DFT results

compound, space group, functional, volume [Å³/atom], experiment
NH₄F, "P6₃mc, No. 186", optB86b-vdW, 10.2, volume 10.17 Å³/atom (diffraction)
W₃Lu₂O₁₂, "Pba2, No. 32", r²SCANh, 16.1, -
AlGa₇Sb₄As₄, "P2, No. 3", r²SCAN+rVV10, 25.4, -
γ-NiB₄O₇, -, r²SCAN+U, 7.6, -
CoMg₂H₄, "Fd3̄m, No. 227", DFT-r2SCAN, 9.1, -
pyrochlore Rh₂Y₂O₇, -, revTPSS, 11.8, -
OsFeCa₂O₆, "Pca2₁, No. 29", r²SCAN+U, 11.4, -
Ni₂RbF₆, "Fd3̄m, No. 227", DFT-r2SCAN, 14.0, -